PBEsol predicts that TiAl3-type VPt3 has a cell length a of 3.842 angstrom, a unit cell dimension c of 7.824 angstrom, a density of 18.29 g/cm³, a mean distance to the closest neighbouring atom of 2.717 angstrom, a minimum first-shell distance around V of 2.717 angstrom and a maximum first-shell bond length around vanadium of 2.742 angstrom. When VPt3 (I4/mmm) is measured, a = 3.839 Å (X-ray powder diffraction).